{"formula": "NbTe2 (niobium(IV) telluride)", "sg": "P63/mmc", "xc": "r²SCAN+rVV10", "volume [Å³/atom]": 26.8, "lab value": "NbTe2 (C2/m): volume 26.20 Å³/atom (diffraction)"}